{"formula": "hexagonal Ge2Sb2Te5", "sg": "#164", "case": "(0001) plane strained biaxially by -1.6%", "xc": "rVV10", "remark": "without LO-TO splitting", "highest optical phonon frequency at Γ [cm^-1]": 163, "observed": "unstrained Ge2Sb2Te5 (alloy, P-3m1): highest zone-centre phonon = 173.4 cm⁻¹ (Raman scattering at 633 nm)"}
{"formula": "ScGaN2", "sg": "#123", "xc": "SevenNet-l3i5 (machine-learned potential)", "Voigt–Reuss–Hill shear modulus [GPa]": 119.5, "polycrystalline Young's modulus (Hill) [GPa]": 300.8, "C11 [GPa]": 388.8, "C12 [GPa]": 106.5, "C13 [GPa]": 141.6, "C33 [GPa]": 318.1}